First-principles data

r²SCAN predicts that monoclinic Zn₂HgCdTe₄ (Pm) (remark: without LO-TO splitting) has a highest optical phonon frequency at Γ of 176 cm-1. SevenNet-0 (machine-learned potential) predicts that AcFeO6Br (P312) has a bulk modulus K of 99 GPa. r²SCAN gives rock-salt MgO a polycrystalline Poisson's ratio ν (Hill average) of 0.184, a longitudinal sound speed in the polycrystalline material of 9.943 km s⁻¹, a transverse sound velocity vt of the polycrystalline aggregate of 6.185 km s⁻¹ and a θD from the mean sound velocity of 967.6 K. Experiment gives it a Poisson's ratio of 0.182 (rock salt, 298 K, Hill average from single-crystal constants, ultrasonic pulse), a longitudinal speed of sound of 9.708 km/s (rock salt, 298 K, Hill average from single-crystal constants, ultrasonic pulse), a transverse speed of sound of 5.963 km/s (polycrystal, 308 K, ultrasonic interferometry) and a Debye temperature of 946 K (calorimetric, low-temperature limit). GGA-PBEsol gives monoclinic Cd₃SbBr₃ (Pm) a hole effective mass mh* harmonically averaged over directions of 0.184 m_0.